crystal & symmetry & case & lab value & theory & remark & result \\
\hline
orthorhombic RbSc$_{2}$Br$_{7}$ & Cmmm & - & - & DFT-PBEsol & - & average volume per atom 30.7 Å3/atom \\
Lu2Pt2Al & Immm & on the lattice of Lu2Ni2Al & - & SevenNet-l3i5 (machine-learned potential) & without LO-TO splitting & ω$_{max}$(Γ) 378 cm⁻¹ \\
hexagonal CaRh$_{3}$SiGe & P-6m2 & - & - & DFT-PBEsol & - & bulk modulus B 161 GPa \\
orthorhombic InCuSb$_{2}$ & Cmmm & - & - & optB88-vdW & - & electronic density of states near the Fermi level (within about 0.2 eV) 0.458 states/eV per atom \\
orthorhombic HfTi$_{2}$C & Cmmm & - & - & DFT-PBEsol & - & isotropic aggregate V$_{S}$ 3.034 km s⁻¹; elastic Debye temperature θ$_{D}$ 406.4 K \\
rhombohedral Sc$_{2}$GeS & R-3m & keeping the Sc$_{2}$SiS lattice & - & DFT-HSE06 & - & theoretical bandgap energy 0.00 eV \\
tetragonal Au$_{2}$HgPbTe$_{4}$ & I-42m & - & - & vdW-DF & without LO-TO splitting & ω$_{max}$(Γ) 138 cm⁻¹ \\
cubic ZrCu$_{2}$Ge & Fm-3m & - & - & PET-OMAD-S (machine-learned potential) & without LO-TO splitting & ω$_{max}$(Γ) 192 cm⁻¹ \\
monoclinic TeSe$_{2}$ & C2 & under 8 GPa & - & optB88-vdW & - & average volume per atom 23.8 Å3/atom \\
monoclinic lutetium digermanate & C2/m & - & Lu2Ge2O7 (P41212): volume = 12.43 Å³/atom (diffraction) & DFT-PBEsol & - & average volume per atom 13.5 Å3/atom \\
K2PdS2 & Immm & - & - & GW (G0W0@PBE) & - & theoretical bandgap energy 2.47 eV \\
Sr2GeO4 & I4/mmm & +1.5% biaxial strain in the (001) plane, other dimensions held & - & DFT-HSE06 & - & theoretical minimum direct band gap 4.711 eV \\
tetragonal SrMgZrPt$_{2}$ & I-4m2 & - & - & HSE12s & without LO-TO splitting & ω$_{max}$(Γ) 298 cm⁻¹ \\
fluorite-type LuH2 & Fm-3m & - & - & DFT-HSE06 & - & electronic density of states near the Fermi level (within about 0.4 eV) 0.158 states/eV per atom \\
Fr2AsOCl4F & I4mm & - & - & HSEsol & - & average volume per atom 28.1 Å3/atom \\
cubic Cs$_{2}$CaMgF$_{6}$ & Fm-3m & - & - & PBE0-1/3 & - & theoretical minimum direct band gap 11.15 eV \\